Cd2SeS (P3m1) / Boltzmann equation in r2SCAN / coherence fraction κ_C/(κ_P + κ_C) at room temperature from r2SCAN BTE calculations: 0.70 % / κ_L,max/κ_L,min at room temperature (r2SCAN, BTE): 1.01 / lowest principal lattice thermal conductivity at room temperature from the phonon Boltzmann equation with r2SCAN force constants: 8.12 W/mK / mean relative spectral width of the phonon modes at room temperature from Boltzmann transport theory at the r²SCAN level: 2.00 % / Tr(κ_L)/3 at room temperature from DFT (r2SCAN) and the Boltzmann transport equation: 8.19 W/mK
chalcopyrite ZnSiAs2 (I-42d) / Boltzmann equation in r2SCAN+rVV10 / coherence fraction κ_C/(κ_P + κ_C) at room temperature from r2SCAN BTE calculations: 0.71 % / κ_L,max/κ_L,min at room temperature (r2SCAN, BTE): 1.11 / lowest principal lattice thermal conductivity at room temperature from the phonon Boltzmann equation with r2SCAN force constants: 21.35 W/mK / mean relative spectral width of the phonon modes at room temperature from Boltzmann transport theory at the r²SCAN level: 0.44 % / Tr(κ_L)/3 at room temperature from DFT (r2SCAN) and the Boltzmann transport equation: 22.85 W/mK [experimental value: thermal conductivity 14 W/(m K) (300 K)]
Cd4TeSe3 (R3m) / Boltzmann equation in r2SCAN+rVV10 / coherence fraction κ_C/(κ_P + κ_C) at room temperature from r2SCAN BTE calculations: 4.00 % / κ_L,max/κ_L,min at room temperature (r2SCAN, BTE): 1.08 / lowest principal lattice thermal conductivity at room temperature from the phonon Boltzmann equation with r2SCAN force constants: 3.41 W/mK / mean relative spectral width of the phonon modes at room temperature from Boltzmann transport theory at the r²SCAN level: 3.00 % / Tr(κ_L)/3 at room temperature from DFT (r2SCAN) and the Boltzmann transport equation: 3.60 W/mK / average κ_lat (r2SCAN+vdW, 300 K, grain size 20 nm): 1.23 W/mK
Sr4SiAs4 (P-43n) / Boltzmann equation in r2SCAN+rVV10 / coherence fraction κ_C/(κ_P + κ_C) at room temperature from r2SCAN BTE calculations: 20.70 % / κ_L,max/κ_L,min at room temperature (r2SCAN, BTE): 1.00 / lowest principal lattice thermal conductivity at room temperature from the phonon Boltzmann equation with r2SCAN force constants: 2.24 W/mK / mean relative spectral width of the phonon modes at room temperature from Boltzmann transport theory at the r²SCAN level: 1.17 % / direction-averaged lattice thermal conductivity κ_L at room temperature from dispersion-corrected r2SCAN: 2.24 W/mK